rSCAN gives D03-ordered triiron aluminide a density of states within about 0.4 eV of the Fermi energy of 0.777 states/eV per atom, a spin polarization around the Fermi energy of -55.82 % and a max. atomic spin moment m_s of 2.566 Bohr magnetons. When Fe3Al (Fm-3m) is measured, the ordered moment is 1.46 μB (D03, for Fe, Fe1 site).
WC gives Ta substituting for W in W2MoSi6 (C222) (1 in 8) (remark: doubtful: it includes the strain energy of another functional's geometry) a substitution energy E_sub of -0.6 eV.
MEAM (force field) gives Si5C (Imm2, #44) a cell volume per atom of 17 Å³ per atom.
PET-OMAD-S (machine-learned potential) gives the (100) surface of InGaAlAs3 (Imm2) (4.1 Å film) a surface energy per unit area of 0.6 J/m^2.
MACE-MPA-0 (machine-learned potential) predicts that CrCoCu(100) (Imm2, #44) (5.0 Å slab) has a surface energy per unit area of 2.1 J/m^2.
DFT (PBEsol) gives a (10-10) film of NbMo2 (about 12 Å thick ({211} on the underlying cubic axes), with W for the outermost Mo) a calculated E_gap of 0.0 eV.
HSE06@PBE predicts that PbHgS2(11-20) (R3m, #160) (4.1 Å slab) has a VBM depth below vacuum of 5.7 eV.
DFT (PBE) gives NiAl3 (Cmmm) a density of states within about 0.4 eV of the Fermi energy of 0.417 states/eV per atom.
DFT (r2SCAN) predicts that Hg3Li (P63/mmc, #194) has a calculated E_gap of 0.0 eV. Experimentally, it has a band gap of 0 eV (DO_19, a metal, no gap).
DFT (PBEsol) gives LiNiAl2(110) (Fm-3m, #225) (6.2 Å slab) a vacuum work function of 3.9 eV.
hybrid DFT (HSE06) gives a sheet of orthorhombic GeS (Pnma) (2 layers) an EA of 3.2 eV. In the lab, GeS (Pnma) shows an electron affinity of 4.11 eV (photoemission ionisation energy minus band gap).
DFT (PBEsol) predicts that the (10-10) surface of Sc2AlN3 (P-3m1) (5.3 Å film) has a VBM depth below vacuum of 4.9 eV.